DFT results

[rSCAN] MnVO4 (space group P2_1/c): net magnetic moment = 0.7 μB/atom
[SevenNet-l3i5+D3(BJ) (machine-learned potential)] CeCuGeH (space group P-3m1): elastic constant C44 = 47.00 GPa, Poisson's ratio (Hill average) = 0.324, longitudinal speed of sound in a polycrystal = 4.694 km/s, transverse speed of sound in a polycrystal = 2.396 km/s, elastic Debye temperature = 321.4 K
[Tersoff (force field)] wurtzite gallium(III) nitride (space group P6_3mc), (11-20)-plane biaxial strain: +2.4%: energy relative to the unstrained cell = 14.68 meV/atom, mean in-plane stress, positive in tension = 8.436 GPa
[DFT (r2SCAN)] SnCdSeTe (space group R3m) (remark: doubtful: it includes the strain energy of another functional's geometry): formation energy = -0.4 eV/atom
[r2SCAN+rVV10] diplatinum silicide (space group P6_3/mmc), P = 8 GPa: volume = 14 Å³/atom; vs lab value: Pt2Si (I4/mmm) at ambient pressure: volume 15.49 Å³/atom (diffraction)
[r2SCAN+D3(BJ)] Al2CS (space group R3m), -3.6% biaxial strain in the (0001) plane: theoretical smallest direct gap = 2.031 eV
[DFT-LDA] CdCuH2F2 (space group Cmmm): density of states within about 0.2 eV of the Fermi level = 0.240 states/eV per atom
[PET-OMat-S (machine-learned potential)] Sn2GeSi (space group Cm), +1.6% uniaxial deformation along [100]: energy relative to the unstrained cell = 1.880 meV/atom, uniaxial stress, positive in tension = 1.311 GPa
[WC] CoRu3AgCd3 (space group P4mm): density of states within about 0.2 eV of the Fermi level = 1.124 states/eV per atom, spin polarisation near the Fermi level = -4.65 %, largest spin moment on one atom = 1.513 μB
[DFT (PBEsol)] rock-salt silver(I) chloride: static dielectric constant = 12; vs lab value: static permittivity 12.3 (at 2 MHz)
[rSCAN] anatase-type zirconium oxide (remark: doubtful: it includes the strain energy of another functional's geometry): energy relative to the fluorite structure = -7.48 meV/atom
[HSE06@PBE] niobia (space group Pmmn): theoretical band gap = 4.2 eV; vs lab value: Nb2O5 (phase not stated): band gap 3.4 eV (n-type)
[GFN1-xTB (tight binding)] PtS2 (space group P-3m1): volume = 16 Å³/atom; vs lab value: volume 18.26 Å³/atom (diffraction)
[vdW-DF-cx] L21 LuCu2In: lowest optical phonon at the zone centre (negative if imaginary) = 123.0 cm⁻¹
[HSE06@PBE] carbon (space group Fd-3m), -2% uniaxial deformation along [001]: theoretical band gap = 4.7 eV; vs lab value: unstrained C (diamond, Fd-3m): band gap 5.47 eV (300 K)
[PBEsol+D3] AgInSSe (space group I212121) (remark: doubtful: the gap is so narrow that the bands may be crossed or inverted): theoretical smallest direct gap = 0.021 eV
[DFT (PBE)] Li (space group Fm-3m): lattice constant a = 4.325 Å, density = 0.570 g/cm³, mean distance to the nearest neighbour = 3.058 Å; vs lab value: a = 4.41 Å (polycrystal, 77 K, X-ray diffraction), density 0.5445 g/cm³ (ccp, 78 K)
[DFT-LDA] zirconium(IV) sulfide, two-dimensional (2D) nanosheet: lowest optical phonon at the zone centre (negative if imaginary) = 162.8 cm⁻¹
[DFT (PBE)] rhombohedral aluminium carbide, (0001)-plane biaxial strain: +3%: mean electron effective mass = 0.31 m_e
[DFT (PBE)] Co4Ni4Si3Ge (space group Pm), -2% uniaxial strain along [010] (remark: doubtful): density of states within about 0.4 eV of the Fermi level = 0.757 states/eV per atom
[Stillinger-Weber (force field)] ZnHgSTe (space group R3m): bulk modulus = 65 GPa
[DFT (PBE)] fluorite-type nickel disilicide: density of states within about 0.2 eV of the Fermi level = 0.295 states/eV per atom, mean Fermi velocity = 6.661 10⁵ m/s
[DFT (PBEsol)] Hf3SnO8 (space group P2/m), P = 3 GPa: hole mass (harmonic mean over directions) = 1.712 m_e
[HSE06@PBE] ZnGeN2 (space group P21/c): theoretical band gap = 3.0 eV; vs lab value: ZnGeN2 (Pna21): band gap 3.2 eV (powder, diffuse reflectance at room temperature)
[HSE06@PBE] Zn2SSe (space group P3m1), (0001)-plane biaxial strain: +1.5%: theoretical band gap = 2.7 eV
[DFT-LDA] Al7P2As5 (space group R3m): theoretical smallest direct gap = 1.813 eV
[DFT (PBEsol)] Pr2S2Te (space group I4/mmm), P = 2 GPa: lattice constant a = 4.355 Å, lattice constant c = 13.44 Å, density = 6.169 g/cm³, mean distance to the nearest neighbour = 2.853 Å, mean distance from the Pr site to its 4 nearest neighbours = 2.674 Å
[DFT (PBE)] GeSnSe4, two-dimensional (2D) nanosheet, under an in-plane biaxial strain of +0.8%: ionization energy = 5.9 eV
[DFT (PBEsol)] BaCo2CN (space group Fmmm): volume = 17 Å³/atom
[PET-MAD-S 1.6 (machine-learned potential)] FeB-type titanium monosilicide, ε_biax = +2.25% in the (001) plane, all other strains zero: energy relative to the unstrained cell = 15.07 meV/atom, mean in-plane stress, positive in tension = 6.945 GPa
[PBE+D3(BJ)] Mo3VS8 (space group Imm2), +1.5% uniaxial deformation along [001]: volume = 17 Å³/atom
[PET-OMAD-S (machine-learned potential)] w-BN (space group P63mc), +2.4% biaxial strain in the (0001) plane, other dimensions held: lowest optical phonon at the zone centre (negative if imaginary) = 429.5 cm⁻¹